Simulation summary

formula; space group; method; remark; result; experiment
hafnium silicon selenide; P4/nmm, no. 129; DFT-LDA; -; V/N 17.3 Å³/atom; volume 18.27 Å³/atom (diffraction)
AuCu3-type ScIn3; Pm-3m; PW91; doubtful; "density of states within about 0.2 eV of the Fermi energy 0.520 states/eV per atom; mean Fermi velocity ⟨v_F⟩ 5.789 10⁵ m/s"; -
LiScAs2O7; C2, no. 5; GLLB-SC; doubtful; harmonic mean of the directional hole effective masses 2.042 m_0; -
SnGeS2; Cm; rSCAN; doubtful: it relaxed to a cell whose proportions differ from the given one's by over 8%; computed direct gap E_g,dir 0.366 eV; -